{"formula": "barium hexafluorogermanate (BaGeF6)", "sg": "R-3, rhombohedral", "xc": "r²SCAN", "volume [Å³/atom]": 13.6, "measured": "BaGeF6 (R-3m): volume 13.63 Å³/atom (diffraction)"}